DFT results

Within AM05, MgGeO3 (C2/m) is found to have a calculated energy band gap of 2.88 eV. Measurements on MgGeO3 (Pbca) find an optical gap of 5.68 eV (polycrystal, 295 K, diffuse reflectance).

Within PBE, Ruddlesden-Popper CdRb2Cl4(100) (thickness t = 10.4 Å) is found to have a calculated energy band gap of 3.35 eV.

Within HSE06@PBE, AlGa2P3(100) (I-4m2) (thickness t = 3.9 Å) is found to have a calculated energy band gap of 2.77 eV.

Within HSEsol, the (001) surface of Cs2O (Pnnm) (4.2 Å film) is found to have a calculated energy band gap of 1.07 eV. Experimentally, bulk Cs2O (R-3m) has a band gap of 2.0 eV.